Compound  Symmetry  System  Theory  Remark  Result  experiment
SrCaSn2N4  P4mm  -  HSE06 hybrid DFT  -  calculated band gap 1.67 eV  -
Hf6InSc2  Immm, orthorhombic  -  DFT (PBEsol)  -  volume 21.6 Å³ per atom  -
Nb2Rh3Ta  P4/mmm, tetragonal  -  SG4  -  volume 15.3 Å³ per atom  -
S2Sb2Se  R-3m, rhombohedral  -1.5% biaxial strain in the (0001) plane  rVV10  -  lowest optical phonon at the zone centre (negative if imaginary) 52.68 cm⁻¹  -
hcp Hf  P63/mmc  +1% biaxial strain in the (10-10) plane, other dimensions held  HSE06 hybrid DFT  -  calculated band gap 0.00 eV  unstrained Hf (P63/mmc): band gap 0 eV (a metal, no gap)
ordered Ge0.625Si0.375  Cm, monoclinic  -2% biaxial strain in the (010) plane  HSE06 hybrid DFT  -  volume 21.1 Å³ per atom  -
Na3PO4  I-42m  -  r2SCAN meta-GGA  -  formation energy -2.33 eV per atom  Na3PO4 (tetragonal, P-421c): formation enthalpy -1917 kJ/mol (298 K)
Ge5HfN8  I-4, tetragonal  -  r2SCAN+D3(BJ)  -  formation energy -0.36 eV per atom  -
Pt2Pd3  I4/mmm  +1.5% biaxial strain in the (110) plane  DFT (PBEsol)  -  calculated band gap 0.00 eV  -
AlCa3Ga2O14Si2Ta  C2, monoclinic  -  DFT (PBEsol)  -  transverse speed of sound in a polycrystal 2.946 km/s; elastic Debye temperature 429.0 K  -
La2NiPdSb2  P-6m2, hexagonal  -  r2SCAN meta-GGA  -  volume 24.8 Å³ per atom  -
HfVZn  P4/nmm, tetragonal  -  DFT (PBEsol)  -  density of states within about 0.2 eV of the Fermi level 1.112 states/eV per atom; Drude plasma energy (mean over directions) 4.136 eV; Drude plasma energy (in the basal plane) 4.787 eV; Drude plasma energy (along c) 2.342 eV; resistivity times mean free path, ρλ (mean over directions) 9.909 10⁻¹⁶ Ω m²; resistivity times mean free path, ρλ (in the basal plane) 7.409 10⁻¹⁶ Ω m²  -
GeHf3O8  C2/m, monoclinic  -  DFT (PBEsol)  -  volume 11.7 Å³ per atom  -
Ca2O2SeTeZn2  P3m1, trigonal  -  DFT (PBEsol)  -  electron effective mass 0.20 electron masses  -
ZnTe  P6422  -1.6% uniaxial strain along [1-100]  evGW0@r2SCAN  -  calculated band gap 1.51 eV  unstrained ZnTe (F-43m): band gap 2.26 eV (bulk)
Ga3Ru4Zr  P4/mmm, tetragonal  -  HSE06 hybrid DFT  -  calculated band gap 0.00 eV  -
rhombohedral elemental bismuth  -  +3% uniaxial strain along [1-100]  BEEF-vdW  -  volume 39.0 Å³ per atom  unstrained Bi (R-3m): volume 34.99 Å³/atom (4 K, diffraction)
C3Si2Ti  P3m1, trigonal  -  rSCAN  -  formation energy -0.26 eV per atom  -
H3IO  R3m, rhombohedral  -  HSE06+D3  -  calculated band gap 4.97 eV  -
AgCoGaSSe2  P1, triclinic  -  r2SCAN meta-GGA  not the ground state  volume 22.6 Å³ per atom  -
ordered Mg0.5Cd0.5SnO3  Pm, monoclinic  -  HSE06 hybrid DFT  doubtful  hole mass (harmonic mean over directions) 1.551 m_e  -
Fe2GaMoN  P4/mmm, tetragonal  -  r2SCAN+SOC  -  density of states within about 0.2 eV of the Fermi level 0.453 states/eV per atom; largest spin moment on one atom 2.331 μB; largest orbital moment on one atom, in size 0.045 μB  -
Cd2MgZn3Te6  P1  -  DFT (PBEsol)  -  formation energy -0.46 eV per atom  -
wolframite-type nickel tungsten oxide  -  +1% biaxial strain in the (001) plane  r2SCAN meta-GGA  not the ground state  magnetic moment 0.33 μB per atom  -
TaRh2  Cmcm  -2.4% biaxial strain in the (010) plane  r2SCAN meta-GGA  without LO-TO splitting  highest zone-center phonon 244 cm⁻¹  -
Ag8F6S  R-3, rhombohedral  +1% biaxial strain in the (10-10) plane  r2SCAN meta-GGA  -  energy relative to the unstrained cell 0.310 meV/atom; mean in-plane stress, positive in tension 0.316 GPa  -
Nb4Ni  C2/m, monoclinic  on the lattice of Nb4Pd  DFT-LDA  -  density of states within about 0.2 eV of the Fermi level 1.040 states/eV per atom  -
CaCu2Ga3  P6/mmm, hexagonal  -  BEEF-vdW  -  density of states within about 0.2 eV of the Fermi level 0.278 states/eV per atom  -
ordered Cd0.75Zn0.25Te0.75S0.25  Pmm2, orthorhombic  +2% uniaxial strain along [001]  PBEsol+D3  -  energy relative to the unstrained cell 0.839 meV/atom; uniaxial stress, positive in tension 0.473 GPa  -
NbW4Mo  Amm2  -  DFT-LDA  -  density of states within about 0.4 eV of the Fermi level 0.462 states/eV per atom  -
BaGaInS4  P4/nbm, tetragonal  -  r2SCAN+rVV10  -  electron effective mass 0.42 electron masses  -
S2Se4Ti2Zr  P3m1, trigonal  -  MS2  doubtful: it includes the strain energy of another functional's geometry  formation energy -1.34 eV per atom  -